Calculated properties

Calculations on sulvanite Cu3S4V with DFT (r2SCAN) yield a volume of 19.4 Å³ per atom. In the lab, it shows a volume of 19.59 Å³/atom (diffraction). With DFT (r2SCAN), we obtain for AsCuGeHf (P4/nmm) a volume of 16.4 Å³ per atom. Calculations on Ni5Zn3 (Cmmm) with DFT (r2SCAN) yield a volume of 11.3 Å³ per atom. With DFT (r2SCAN), we obtain for B3BrO9Sr5 (C2221) a volume of 15.0 Å³ per atom. In the lab, it shows a volume of 14.71 Å³/atom (diffraction). With DFT (r2SCAN), we obtain for YGa3S6 (R-3) a volume of 20.9 Å³ per atom. With DFT (r2SCAN), we obtain for Cd2Zn (P42/mnm) (treated as non-magnetic) a volume of 23.9 Å³ per atom. Calculations on HfTe5 (hafnium pentatelluride) (Cmcm) with optB86b-vdW yield a volume of 33.2 Å³ per atom. In experiments on it, the volume is 32.95 Å³/atom (diffraction). Calculations on CoNb4Si (P4/mcc) with DFT (r2SCAN) yield a volume of 15.9 Å³ per atom. With DFT (r2SCAN), we obtain for calcite-type ferric borate a volume of 8.9 Å³ per atom. Experiment gives FeBO3 (R-3c) a volume of 8.95 Å³/atom (diffraction). With DFT (r2SCAN), we obtain for Ca5S8Y3 (R-3m) a volume of 22.1 Å³ per atom. With hybrid DFT (HSE06), we obtain for Cu3PSe3S (Cm) a volume of 20.0 Å³ per atom. With DFT (r2SCAN), we obtain for half-Heusler LiMgP a volume of 18.0 Å³ per atom. With hybrid DFT (HSE06), we obtain for Bi14CrO24 (P1) a volume of 17.1 Å³ per atom. Calculations on Y2Cu2O5 (Pna21) with r2SCAN+U yield a volume of 13.1 Å³ per atom. Experimentally, it has a volume of 13.14 Å³/atom (diffraction). Calculations on α-PbO2-type germania with DFT (r2SCAN) yield a volume of 9.1 Å³ per atom. In the lab, GeO2 (P42/mnm) shows a volume of 9.26 Å³/atom (diffraction). With DFT (r2SCAN), we obtain for Co2Ge3Sm3 (Cmcm) a volume of 20.1 Å³ per atom. With DFT (r2SCAN), we obtain for EuGeZn (P63/mmc) a volume of 22.7 Å³ per atom. With DFT (r2SCAN), we obtain for Mn2NZn (Cmcm) (treated as non-magnetic) a volume of 10.0 Å³ per atom. With DFT (r2SCAN), we obtain for FeLi3O7Si2 (P21) a volume of 11.0 Å³ per atom. Calculations on AsInS3 (Cmc21) with rev-vdW-DF2 yield a volume of 21.9 Å³ per atom. With DFT (r2SCAN), we obtain for Nd6RuO12 (R-3) a volume of 15.1 Å³ per atom. With DFT (r2SCAN), we obtain for Cs3PSe4 (Pnma) a volume of 38.2 Å³ per atom. Calculations on Ca5P12Rh19 (P-62m) with DFT (r2SCAN) yield a volume of 14.9 Å³ per atom. Measurements on it find a volume of 14.81 Å³/atom (diffraction). Calculations on Co4H (P-3m1) with DFT (r2SCAN) yield a volume of 8.9 Å³ per atom.